Q: What does DFT (PBEsol) give for LiLuNiSi in F-43m (on the lattice of LiScNiSi)?
A: The theoretical smallest valence-to-conduction band gap at the same k-point is 1.213 eV.

Task: estimate the OFR2 result for LaPt3Ge in P4mm.
Answer: DOS within ~0.2 eV of E_F 0.567 states/eV per atom

Q: What does DFT-LDA give for CoRu2Ag in P4/mmm (on the lattice of CoRu2Cu) (remark: doubtful)?
A: The magnetic moment is 0.1 μ_B/atom.

Task: estimate the BEEF-vdW result for HfV5 in Cmmm.
Answer: average volume per atom 15 Å^3/atom

Task: estimate the DD-r2SCANH result for SiF4 (tetrafluorosilane) in C2/c (+2% biaxial strain in the (001) plane, other dimensions held).
Answer: theoretical smallest valence-to-conduction band gap at the same k-point 15.57 eV

Q: What does PBEsol+DMFT give for NiTiO3 in R32 (-4.5% biaxial strain in the (0001) plane) (remark: not the ground state)?
A: The largest persistent d-electron local moment in the paramagnet is 1.818 μ_B and the largest instantaneous d-shell magnetic moment is 1.876 μ_B.

Task: estimate the DFT (r2SCAN) result for Fe3Co4Si in I4/mmm.
Answer: magnetic moment 2.0 μ_B/atom

Q: What does PET-OMat-S (machine-learned potential) give for Ga2B2NP3 in P3m1?
A: The formation energy is 0.2 eV/atom.

Q: What does DFT (r2SCAN) give for MgCd2Zn2O5 in P1 (-3% biaxial strain in the (001) plane, other dimensions held) (remark: doubtful: two programs disagree under PBEsol)?
A: The elastic strain energy is 22.39 meV/atom.

Q: What does rVV10 give for ordered In2Se0.5S0.5 in P-3m1?
A: The DOS within ~0.4 eV of E_F is 0.307 states/eV per atom.

Q: What does DFT (PBEsol) give for Fe2PdNi6 in C2/m?
A: The DOS within ~0.2 eV of E_F is 1.033 states/eV per atom, the degree of spin polarisation around E_F is -67.02 % and the maximum spin magnetic moment on a single atom is 2.835 μ_B.

Q: What does DFT (PBEsol) give for RbMgSb in P4/nmm (remark: doubtful)?
A: The static k value is 12.

Task: estimate the vdW-DF-C09 result for CuCd2InSe4 in Cm.
Answer: average volume per atom 27 Å^3/atom

Task: estimate the DFT (r2SCAN) result for Sr2Rh4CuSb3 in P-4m2.
Answer: DOS within ~0.2 eV of E_F 0.672 states/eV per atom

Q: What does HISS give for BaFe2Si in P6_3/mmc (remark: doubtful: the cell isn't fully relaxed)?
A: The theoretical bandgap is 0.0 eV.

Task: estimate the DFT (r2SCAN) result for TiSiC2 in R3m (R3m order with 38% unlike pairs).
Answer: mass per unit volume 3.543 g/cm^3, mean nearest-neighbour (NN) spacing 1.933 Å, lattice constant a 3.184 Å and c-axis lattice parameter 64.04 Å

Task: estimate the vdW-DF-cx result for Na2PdCl6 in R-3.
Answer: K_0 20 GPa

Q: What does DFT (PBEsol) give for CuCr2IO6 in R3?
A: The theoretical bandgap is 0.2 eV.

Task: estimate the r2SCAN+D3(BJ) result for Hf2Zr2NbS10 in P3m1.
Answer: average volume per atom 22 Å^3/atom

Task: estimate the hybrid DFT (HSE06) result for CdTiO3 (cadmium titanium oxide) in I4/mcm.
Answer: theoretical smallest valence-to-conduction band gap at the same k-point 3.276 eV
In experiments on CdTiO3 (Pnma), the band gap is 2.8 eV (powder, diffuse reflectance).

Q: What does DFT (PBEsol) give for Zr4CoSi4 in C2/m?
A: The DOS within ~0.2 eV of E_F is 0.395 states/eV per atom.

Q: What does HSE12 give for LuSb2O4Cl in P4/mmm?
A: The theoretical smallest valence-to-conduction band gap at the same k-point is 2.704 eV.

Task: estimate the hybrid DFT (HSE06) result for TaCo in Pmma.
Answer: formation energy 0.2 eV/atom

Task: estimate the hybrid DFT (HSE06) result for Co2Pt3Ni2 in I4mm (+2.4% uniaxial strain along [110], other dimensions held) (remark: doubtful: the cell isn't fully relaxed).
Answer: magnetic moment 1.0 μ_B/atom